| Crystal | Symmetry | Case | Theory | Remark | Result | measured |
|---|---|---|---|---|---|---|
| BiTaO$_{4}$ | P$\bar{1}$, triclinic | Pt$_\text{Bi}$ center (site 2 of 2), 1 out of 4 | hybrid DFT (HSE06) | - | calculated widest gap near the Fermi level 2.301 eV; calculated gap between filled and empty levels 1.558 eV; net spin moment of the cell 1 μB; largest spin moment on one atom 0.480 μB | undoped BiTaO4 (P-1): band gap = 2.77 eV (powder, UV-visible diffuse reflectance) |
| In5Ga3TeSe7 | P3m1 | neutral Te-on-Ga antisite (site 2 of 3), 48-atom cell | HSE06+D3(BJ) | - | calculated widest gap near the Fermi level 0.590 eV; calculated gap between filled and empty levels 0.000 eV | - |
| HoOH | F$\bar{4}$3m, cubic | N$_\text{O}$ center, 12.5% N-doped | TASK | - | calculated widest gap near the Fermi level 1.299 eV; calculated gap between filled and empty levels 0.000 eV | - |
| CdAl$_{4}$P$_{4}$Se | R3m, rhombohedral | V$_\text{P}^{0}$ center (site 3 of 4), 40-atom simulation cell | DFT-PBEsol | doubtful: the moment doesn't fit the electron count, so bands are partly filled on this k-mesh | calculated widest gap near the Fermi level 0.462 eV; calculated gap between filled and empty levels 0.000 eV | - |
| Mn$_{2}$Cr$_{3}$AlSe$_{8}$ | R$\bar{3}$m, rhombohedral | I$_\text{Se}$ center (next to 3 Cr and 1 Mn), 1 out of 16 | hybrid DFT (HSE06) | - | calculated widest gap near the Fermi level 0.779 eV; calculated gap between filled and empty levels 0.000 eV; net spin moment of the cell 39 μB; largest spin moment on one atom 4.471 μB | - |
| BaHfS3 | Cmcm | neutral Hf interstitial, 30-atom cell | rSCAN | - | calculated widest gap near the Fermi level 0.944 eV; calculated gap between filled and empty levels 0.000 eV | - |
| LiSb$_{3}$O$_{4}$Cl$_{2}$ | Amm2, orthorhombic | Bi$_\text{Sb}$ center (site 1 of 3), 1 out of 9 | DFT (LDA) | - | calculated widest gap near the Fermi level 1.815 eV; calculated gap between filled and empty levels 1.815 eV | - |
| Cd$_{6}$S$_{5}$Se | C2, monoclinic | V$_\text{S}^{0}$ center (site 2 of 3), 36-atom simulation cell | r²SCAN50 | - | calculated widest gap near the Fermi level 4.806 eV; calculated gap between filled and empty levels 4.806 eV | - |
| Ga$_{4}$Al$_{2}$PAs$_{5}$ | Pm, monoclinic | V$_\text{Ga}^{0}$ center (site 2 of 4), 24-atom simulation cell | hybrid DFT (HSE06) | doubtful: the moment doesn't fit the electron count, so bands are partly filled on this k-mesh | calculated widest gap near the Fermi level 0.936 eV; calculated gap between filled and empty levels 0.000 eV; net spin moment of the cell 0.750 μB; largest spin moment on one atom 0.111 μB | - |
| Cu$_{2}$CdGeSe$_{2}$Te$_{2}$ | C2, monoclinic | - | PBE0 | doubtful | calculated widest gap near the Fermi level 1.370 eV | - |
| chalcopyrite MgSiP$_{2}$ | I$\bar{4}$2d, tetragonal | Ti$_\text{Mg}$ center, 1 out of 8 | TM | doubtful | calculated widest gap near the Fermi level 0.876 eV | undoped MgSiP2 (chalcopyrite, I-42d): band gap = 2.34 eV (UV-vis-NIR transmittance) |
| CsMgH$_{3}$ | R$\bar{3}$m, rhombohedral | O$_\text{H}$ center (site 1 of 2), 3.7% O-doped | DD-r²SCANH | - | calculated widest gap near the Fermi level 3.375 eV; calculated gap between filled and empty levels 1.603 eV; net spin moment of the cell 1 μB; largest spin moment on one atom 0.698 μB | - |
| In$_{2}$Al$_{5}$P$_{4}$As$_{3}$ | R3m, rhombohedral | V$_\text{In}^{0}$ center (site 2 of 2), 42-atom simulation cell | DFT (r2SCAN) | doubtful | calculated widest gap near the Fermi level 0.391 eV | - |
| Sr2ZnO3 | Immm | N substituting for O (next to 1 Zn), 1 in 15 | DD-PBE0 | - | calculated widest gap near the Fermi level 2.714 eV; calculated gap between filled and empty levels 2.714 eV; net spin moment of the cell 1 μB; largest spin moment on one atom 0.699 μB | - |
| γ-InSe | R3m, rhombohedral | - | r²SCAN+D3(BJ) | - | calculated widest gap near the Fermi level 0.384 eV; calculated gap between filled and empty levels 0.384 eV | band gap = 1.26 eV (300 K, Photoluminescence) |
| MgZn$_{2}$WO$_{6}$ | R3, rhombohedral | V$_\text{Zn}^{0}$ center (3-fold site), 40-atom simulation cell | hybrid DFT (HSE06) | - | calculated widest gap near the Fermi level 3.112 eV; calculated gap between filled and empty levels 0.662 eV; net spin moment of the cell 2 μB; largest spin moment on one atom 0.434 μB | - |